First-principles data

Within HSE06@PBE, ordered CdS0.5Se0.5 (space group No. 115) ((001) plane strained biaxially by -2.4%) is found to have a calculated band gap of 1.48 eV.

Within HSE, W2GaCuO8 (space group No. 3) (+1.5% [001]/[010] shear strain) is found to have a calculated band gap of 1.37 eV.

As measured, BeSe (adamantine, F-43m) has a band gap of 4.3 eV (300 K). wurtzite BeSe (space group P63mc) was studied in HSE06@PBE, where its calculated band gap equals 4.07 eV.

Within GW (G0W0 from PBE), SnHfO4 (space group No. 65) ((001) plane strained biaxially by +2.4%) is found to have a calculated band gap of 3.80 eV.

When CdZn3O4 (alloy, P63mc) is measured, the band gap is 2.46 eV (film, near-band-edge luminescence). CdZn3O4 (space group P3m1) (+0.75% biaxial strain in the (0001) plane) was studied in HSE06@PBE, where its calculated band gap equals 1.74 eV.

Within GGA-PBE, a sheet of MoTe2 (+6% uniaxial strain along a shortest lattice vector) is found to have a calculated band gap of 0.00 eV.

Within PBE0, Ga2InScO6 (space group No. 146) is found to have a calculated band gap of 5.27 eV.

As measured, SrTiO3 (Pm-3m) has a band gap of 3.2 eV (powder, photoelectrochemical photocurrent spectrum). Within GGA-PBE, cubic SrTiO3 (space group Pm-3m) is found to have a calculated band gap of 1.79 eV.

Mg2RbAsSe (space group No. 119) ((001) in-plane biaxial strain of -1.5%, no out-of-plane cell relaxation) was studied in HSE, where its calculated band gap equals 1.45 eV.

Within PBE0@PBE, GaLiSiO4 (space group No. 12) is found to have a calculated band gap of 6.16 eV.

TaScB2 (space group No. 31) ([010] axis strained by +1.5%, remaining dimensions unchanged) was studied in AM05, where its calculated band gap equals 0.00 eV.

InCuPd (space group No. 156) (at the lattice parameters of NiCuIn) was studied in GGA-PBE, where its calculated band gap equals 0.00 eV.

ordered HgSe0.5Te0.5 (space group No. 115) (at the lattice parameters of Cd2SeTe) was studied in PBE+D4, where its calculated band gap equals 0.00 eV.

Within HSE06@PBE, SrZrO3 (strontium zirconate) (space group No. 127) is found to have a calculated band gap of 5.15 eV.

InGaSSe (space group R3m) (-1.5% uniaxial strain along [11-20]) was studied in r²SCAN+D3(BJ), where its calculated band gap equals 1.43 eV.

Within HSE06@PBE, GeSi5N8 (space group Pm) (-2.4% biaxial strain in the (001) plane) is found to have a calculated band gap of 5.60 eV.

When unstrained VO2 (monoclinic) is measured, the band gap is 0.6 eV (semiconducting phase, approximate value). rutile VO2 (space group P42/mnm) (-3.6% uniaxial strain along [001]) was studied in GGA-PBE, where its calculated band gap equals 0.00 eV.

In the lab, In0.5Al0.5N (alloy, wurtzite, P63mc) shows an optical gap of 2.56 eV (film, sputtered on sapphire, degenerate n-type 10^20-10^21 cm-3, Burstein-Moss shifted). ordered In0.5Al0.5N (space group No. 156) was studied in PBE0, where its calculated band gap equals 2.81 eV.

In experiments on ZnS (phase not stated), the band gap is 3.8 eV (n-type). 10H-ZnS (space group P63mc) (+1.6% biaxial strain in the (10-10) plane, other dimensions held) was studied in HSE06@PBE, where its calculated band gap equals 3.20 eV.

Within HSE, Mn3SSe2 (space group No. 12) is found to have a calculated band gap of 2.41 eV.

In experiments on Cd0.5Zn0.5S0.5Se0.5 (wurtzite, P63mc), the band gap is 2.43 eV (film, 300 K, optical transmission). Within HSEsol, ZnCdSSe (space group No. 156) is found to have a calculated band gap of 1.61 eV.

In experiments on AgInSe2 (chalcopyrite, I-42d), the band gap is 1.2 eV (direct). AgInSe2 (silver indium selenide) (space group No. 141) was studied in HSE, where its calculated band gap equals 0.00 eV.

Within MS2, MnPtAs (space group F-43m) (no spin) is found to have a calculated band gap of 0.00 eV.

Cu3Ni4Co3 (space group No. 156) ((0001) plane strained biaxially by -1%) was studied in GGA-PBEsol, where its calculated band gap equals 0.00 eV.